Computed values

At the PBE level, Ti3Sn (Cmcm) (+2% biaxial strain in the (010) plane) shows a lattice constant a of 5.888 Å, a lattice constant b of 10.19 Å, a lattice constant c of 4.841 Å, a density of 6.000 g/cm³, a mean distance to the nearest neighbour of 2.909 Å and a shortest distance from Ti to its first shell of neighbours of 2.898 Å. As measured, Ti3Sn (Cmcm) has a = 5.87, b = 10.37, c = 4.76 Å (93 K, powder X-ray diffraction, on the paper's own axes). As measured, unstrained Ti3Sn (P63/mmc) has a density of 6 g/cm³.
At the PBE0 level, Al7PAs6 (R3) shows a calculated smallest direct gap of 3.429 eV.
At the PBEsol level, ordered Si0.5Ge0.5 (P6_3/mmc) (+2.4% uniaxial strain along [11-20], other dimensions held) shows a mean distance to the nearest neighbour of 2.383 Å, a shortest distance from Ge to its first shell of neighbours of 2.415 Å and a longest distance from Ge to its first shell of neighbours of 2.488 Å.
According to PBE, calcium dichloride (Fm-3m) has a lowest optical phonon at the zone centre (negative if imaginary) of 142.9 cm⁻¹, a mean electronic relative permittivity of 3.095, a long-wavelength refractive index (mean over directions) of 1.759 and a birefringence (extraordinary less ordinary index) of 0.000. In the lab, CaCl2 (hydrophilite, Pnnm) shows a refractive index of 1.605 (at 589 nm).